Calculated properties

crystal	symmetry	system	theory	remark	result	experimental value
ReMo$_{3}$S$_{5}$Se$_{3}$	P3m1	-0.8% biaxial strain in the (0001) plane	PBE+D3(BJ)	-	magnetic moment 0.04 μB per atom	-
AsCl3	P212121	-	rVV10	-	calculated smallest direct gap 4.039 eV	-
Sn$_{3}$SiGe$_{4}$	P-43m	+1.6% biaxial strain in the (001) plane, other dimensions held	DFT-PBE	-	mean distance to the nearest neighbour 2.583 Å; shortest distance from Si to its first shell of neighbours 2.516 Å; longest distance from Si to its first shell of neighbours 2.516 Å	-
InAsS$_{4}$	-	nanosheet, +1% biaxial strain in its plane	DFT-PBEsol	doubtful: the average over energy may be far from the value at the Fermi level itself, and can even change the other way	density of states within about 0.2 eV of the Fermi level 0.411 states/eV per atom	-
Pb2HgSeTe2	P3m1	-	DFT-PBE	doubtful: it includes the strain energy of another functional's geometry	formation energy -0.24 eV per atom	-
cadmium zinc selenide (Cd$_{3}$ZnSe$_{4}$)	Pm	-	Stillinger-Weber (force field)	-	volume 26.4 Å³ per atom	-
HfTiN2	Pmmn	at 3 GPa	DFT (LDA)	-	calculated band gap 0.00 eV	-
Co-Ni-Cu compound CoNi$_{2}$Cu	P4mm	-	DFT-PBEsol	-	density of states within about 0.2 eV of the Fermi level 1.105 states/eV per atom; mean Fermi velocity 2.605 10⁵ m/s; spin polarisation near the Fermi level -67.75 %; largest spin moment on one atom 1.788 μB	-
rhombohedral perovskite AlBiO$_{3}$	-	-1.2% uniaxial strain along [0001]	DFT-PBEsol	-	volume 11.0 Å³ per atom	-
GaAlO3	R3	-	SevenNet-0+D3(BJ) (machine-learned potential)	-	formation energy -2.53 eV per atom	-
RbAgGeF6	P3m1	+1.6% uniaxial strain along [0001]	DFT-PBE	-	calculated band gap 2.94 eV	-
hafnium zirconium oxide (Hf$_{3}$ZrO$_{8}$)	P-4m2	-1.5% biaxial strain in the (100) plane	HSE06@PBE	-	calculated band gap 6.27 eV	-
Ag6InSn	P4/mmm	-2% uniaxial strain along [001]	DFT-PBEsol	-	lattice constant a 4.195 Å; lattice constant c 8.149 Å; density 10.20 g/cm³; mean distance to the nearest neighbour 2.920 Å; shortest distance from In to its first shell of neighbours 2.916 Å; longest distance from In to its first shell of neighbours 2.966 Å	-
WMo2N3	P-3m1	-	DFT (LDA)	-	volume 9.7 Å³ per atom	-
CsLaZr2O6	Amm2	-	DFT-PBE	-	lowest optical phonon at the zone centre (negative if imaginary) -33.08 cm⁻¹	-
BeSO4	I-4	-	DFT-r2SCAN	-	elastic constant C33 103.1 GPa; elastic constant C44 38.75 GPa; Poisson's ratio (Hill average) 0.121; longitudinal speed of sound in a polycrystal 5.835 km/s; transverse speed of sound in a polycrystal 3.831 km/s; elastic Debye temperature 551.3 K	-
scandium gallium nitride (ScGaN$_{2}$)	P4/mmm	-0.8% uniaxial strain along [110]	DFT-PBE	-	volume 10.7 Å³ per atom	-
lead mercury telluride (PbHgTe$_{2}$)	R3m	+2.4% biaxial strain in the (0001) plane	r2SCAN+D3(BJ)	-	strain normal to the (0001) plane -2.277 %	-
Ti3GeO8	P4/mmm	-	vdW-DF-C09	doubtful: the gap is so narrow that the bands may be crossed or inverted	calculated band gap 0.11 eV	-
K4SrSe2F2	P4/mmm	+2.4% uniaxial strain along [001]	PBE0@PBE	-	calculated smallest direct gap 2.984 eV	-
Ir-Cu-Al compound IrCuAl	Pmmm	-	DFT-PBEsol	-	formation energy 0.22 eV per atom	-
rocksalt GaAs	-	-	DFT-PBEsol	-	bulk modulus 81 GPa	GaAs (F-43m): bulk modulus 74.8 GPa
strontium zinc phosphide (SrZn$_{2}$P$_{2}$)	P-3m1	+4.5% shear strain between [11-20] and [0001]	DFT-r2SCAN	-	calculated band gap 1.05 eV	unstrained SrZn2P2 (P-3m1): band gap 1.7 eV (powder, diffuse reflectance)
chromium manganese oxide (CrMnO$_{4}$)	Cmmm	-	DFT-r2SCAN	doubtful: it includes the strain energy of another functional's geometry	formation energy -2.05 eV per atom	-